Simulation summary

When orthorhombic ordered Mg$_{1.5}$Cd$_{0.5}$H$_{3}$F (Amm2) is calculated with SevenNet-0 (machine-learned potential), the ΔH$_{f}$ is -0.80 eV atom⁻¹.
We ran MACE-MPA-0 (machine-learned potential) on Sr2HfZrO6 (P4/mcc) and found that its ΔH$_{f}$ is -3.47 eV atom⁻¹.
When a two-dimensional (2D) nanosheet of rhombohedral Sb$_{2}$SeTe$_{2}$ (R3m) (layer count 1) is calculated with PET-OMat-S+D3(BJ) (machine-learned potential), the ΔH$_{f}$ is -0.09 eV atom⁻¹.
When monoclinic Y$_{2}$SiGeO$_{7}$ (Cm) is calculated with MACE-MPA-0+D3(BJ) (machine-learned potential), the ΔH$_{f}$ is -3.14 eV atom⁻¹.
Experimentally, TaSi2 (hexagonal, P6222) has a formation enthalpy of -119.2 kJ/mol. When tetragonal TaSi$_{2}$ (I4/mmm) is calculated with PET-OMAD-S (machine-learned potential), the ΔH$_{f}$ is -0.49 eV atom⁻¹.
When rhombohedral ordered Hf$_{0.2}$Zr$_{0.8}$N (R-3m) is calculated with GGA-PBE (remark: doubtful: it includes the strain energy of another functional's geometry), the ΔH$_{f}$ is -1.75 eV atom⁻¹.
We ran MACE-MPA-0 (machine-learned potential) on monoclinic TaWCN (Cm) and found that its ΔH$_{f}$ is -0.42 eV atom⁻¹.
We ran GGA-PBEsol on monoclinic ordered Mg$_{0.5}$Zn$_{0.5}$GeO$_{3}$ (Cm) and found that its ΔH$_{f}$ is -1.73 eV atom⁻¹.
We ran PBE+D3(BJ) on ZrTiSe4 (P2/m) and found that its ΔH$_{f}$ is -1.22 eV atom⁻¹.
We ran PET-OMAD-S (machine-learned potential) on a two-dimensional (2D) nanosheet of monoclinic TaNb$_{2}$Se$_{6}$ (C2/m) (layer count 1) (remark: doubtful: it includes the strain energy of another functional's geometry) and found that its ΔH$_{f}$ is -0.82 eV atom⁻¹.
We ran GGA-PBEsol on ScGaAlInO6 (R3) (remark: doubtful: it includes the strain energy of another functional's geometry) and found that its ΔH$_{f}$ is -2.46 eV atom⁻¹.
When orthorhombic ordered Zn$_{0.75}$Cd$_{0.25}$P$_{2}$ (C222) is calculated with GGA-PBEsol, the ΔH$_{f}$ is -0.15 eV atom⁻¹.
When orthorhombic PtNiGe$_{2}$ (Pmn2$_{1}$) is calculated with GGA-PBEsol (remark: doubtful: it includes the strain energy of another functional's geometry), the ΔH$_{f}$ is -0.36 eV atom⁻¹.
We ran BLYP on orthorhombic ordered TiTa$_{0.5}$Nb$_{0.5}$SiGe (Pmm2) (remark: doubtful: it includes the strain energy of another functional's geometry) and found that its ΔH$_{f}$ is -0.17 eV atom⁻¹.
We ran GGA-PBEsol on triclinic ordered Al$_{2.5}$Ga$_{1.5}$CO$_{4}$ (P1) and found that its ΔH$_{f}$ is -1.98 eV atom⁻¹.
We ran GGA-PBE on La2Pd4Zn3Ge3 (P6/mmm) (remark: doubtful: it includes the strain energy of another functional's geometry) and found that its ΔH$_{f}$ is -0.61 eV atom⁻¹.
We ran PBE+D3(BJ) on monoclinic ordered WS$_{0.5}$Se$_{1.5}$ (P2/m) and found that its ΔH$_{f}$ is -0.66 eV atom⁻¹.
When GaAlP2 (P3m1) is calculated with SCAN (remark: doubtful: it includes the strain energy of another functional's geometry), the ΔH$_{f}$ is -0.59 eV atom⁻¹.
When a two-dimensional (2D) nanosheet of monoclinic ordered W$_{0.5}$Mo$_{0.5}$Te$_{2}$ (Cm) (layer count 1) is calculated with rev-vdW-DF2 (remark: doubtful: it includes the strain energy of another functional's geometry), the ΔH$_{f}$ is 0.03 eV atom⁻¹.
We ran GGA-PBEsol on hexagonal Tl$_{2}$VCS (P-6m2) and found that its ΔH$_{f}$ is 0.29 eV atom⁻¹.
We ran GGA-PBE on trigonal Cd$_{3}$S$_{2}$Se (P3m1) and found that its ΔH$_{f}$ is -0.62 eV atom⁻¹.
We ran GGA-PBE on tetragonal LiBeAs (P4/nmm) (remark: doubtful: it includes the strain energy of another functional's geometry) and found that its ΔH$_{f}$ is -0.49 eV atom⁻¹.
We ran PET-MAD-S 1.6 (machine-learned potential) on AgSiF6 (P-1) (remark: doubtful: it includes the strain energy of another functional's geometry) and found that its ΔH$_{f}$ is -2.57 eV atom⁻¹.
Experimentally, TiTe2 (P-3m1) has a formation enthalpy of -50.9 kcal/mol. We ran SevenNet-l3i5 (machine-learned potential) on 1T-TiTe$_{2}$ (P-3m1) (remark: doubtful: it includes the strain energy of another functional's geometry) and found that its ΔH$_{f}$ is -0.69 eV atom⁻¹.
As measured, AlH3 (Fd-3m) has a formation enthalpy of -7.99 kJ/mol, or -0.0207 eV per atom (by differential scanning calorimetry). We ran r²SCAN on beta-AlH$_{3}$ and found that its ΔH$_{f}$ is -0.05 eV atom⁻¹.
We ran PET-OMat-S (machine-learned potential) on monoclinic BaC$_{2}$N$_{2}$S$_{2}$ (C2/c) and found that its ΔH$_{f}$ is -0.56 eV atom⁻¹.
When cubic ordered Ba$_{0.25}$Ca$_{0.75}$TiO$_{3}$ (Im-3m) is calculated with r²SCAN, the ΔH$_{f}$ is -3.38 eV atom⁻¹.
When Ti5NbN6 (C2/m) is calculated with r²SCAN (remark: doubtful: it includes the strain energy of another functional's geometry), the ΔH$_{f}$ is -1.81 eV atom⁻¹.
We ran PET-OMat-S (machine-learned potential) on monoclinic Fe$_{2}$SbAsS$_{2}$ (P2$_{1}$) and found that its ΔH$_{f}$ is -0.38 eV atom⁻¹.
We ran GGA-PBEsol on orthorhombic ordered Mg$_{0.2}$Hg$_{0.6}$Zn$_{0.2}$Te (Imm2) and found that its ΔH$_{f}$ is -0.31 eV atom⁻¹.
When monoclinic ordered Hf$_{0.5}$Zr$_{3.5}$CN$_{3}$ (Pm) is calculated with PET-OMAD-S (machine-learned potential), the ΔH$_{f}$ is -1.75 eV atom⁻¹.
We ran GGA-PBE on orthorhombic ordered GaAs$_{0.5}$Sb$_{0.5}$ (Pmc2$_{1}$) and found that its ΔH$_{f}$ is -0.22 eV atom⁻¹.